First-principles data

Crystal	Space group	Case	Functional	Remark	Ionization potential [eV]	lab value
Bi2Sb4Se2Te7	Cm	sheet, 1 layer	PBE+D3(BJ)	doubtful	5.08	-
(110)-oriented zinc-blende gallium(III) phosphide surface	F-43m	3.9 Å thick layer	DFT-PBEsol	-	5.64	ionisation energy = 5.95 eV ((110) face)
tetragonal TlInSe2	I4/mcm	(101) surface, 5.2 Å film	HSE06@PBE	-	5.13	-
rhombohedral boron nitride	-	two-dimensional structure, 4-layer slab	DFT-PBE	doubtful	5.46	-
BiSbSeTe2	-	two-dimensional structure	PW91	-	5.26	-
tiemannite (mercuric selenide)	-	(110) facet, 6.6 Å thick layer	DFT-PBEsol	-	5.27	HgSe (F-43m): ionisation energy = 5.8 eV (photoelectric threshold)
3R-ZrCl2	R3m	sheet, 5 layers	HSE06@PBE	doubtful	4.02	-
SrCl2	Pnnm	(010) surface, 10.0 Å film	HSE06@PBE	-	8.54	-
(010)-oriented fergusonite yttrium niobate surface	-	16.4 Å thick layer	DFT-PBEsol	-	7.11	-
(100)-oriented Si2CGe surface	Pmn2_1	3.4 Å thick layer	DFT-PBEsol	-	4.86	-
(11-20)-oriented Na6SbBi surface	P-6m2	13.6 Å thick layer	PBE+D3	-	3.07	-
(11-20)-oriented ordered In0.5Ga0.5P surface	P3m1	4.0 Å thick layer	HSE06@PBE	-	6.10	-
ordered In0.5Ga0.5S0.5Se0.5	R3m	two-dimensional structure, 2-layer slab	revPBE	-	5.76	-
ordered PtS0.5Se1.5	P2/m	two-dimensional structure, 1-layer	rev-vdW-DF2	-	4.89	-
Pt2HfS6	P-31m	two-dimensional structure, 1-layer	HSE06@PBE	-	6.78	-
(001)-oriented rock-salt magnesium sulphide surface	Fm-3m	15.5 Å thick layer	BLYP	-	5.06	-
(10-10)-oriented 4H-zinc(II) selenide surface	P6_3mc	3.4 Å thick layer	HSE06@PBE	-	6.49	ZnSe (F-43m): ionisation energy = 6.82 eV (vacuum-cleaved surface)
4H-SnS2	P63mc	sheet, 2 layers	DFT (LDA)	-	6.88	SnS2 (P-3m1): ionisation energy = 6.44 eV (single crystal, 300 K, slight surface contamination, possible band bending, XPS)
(0001)-oriented hexagonal sodium phosphide surface	P6_3/mmc	13.2 Å thick layer	HSE06@PBE	doubtful: the k-mesh, or the interpolation on it, may be too coarse	3.08	-
(11-20)-oriented ordered Hg0.4Mg0.6S0.8Se0.2 surface	R3m	4.1 Å thick layer	RPBE	-	5.70	-
Sb2Se2Te	R3m	sheet, 1 layer	PBE0@PBE	doubtful	5.97	-
(100)-oriented ordered Zr0.5Hf0.5O2 surface	I-4m2	4.0 Å thick layer	revPBE	-	7.07	-
ordered InSe0.5S0.5	P3m1	two-dimensional structure, 4-layer slab	revPBE+D3(BJ)	doubtful	5.20	-
(110)-oriented B1 silver(I) chloride surface	-	3.9 Å thick layer	HSE06@PBE	-	7.17	AgCl (Fm-3m): ionisation energy = 7.55 eV (UPS)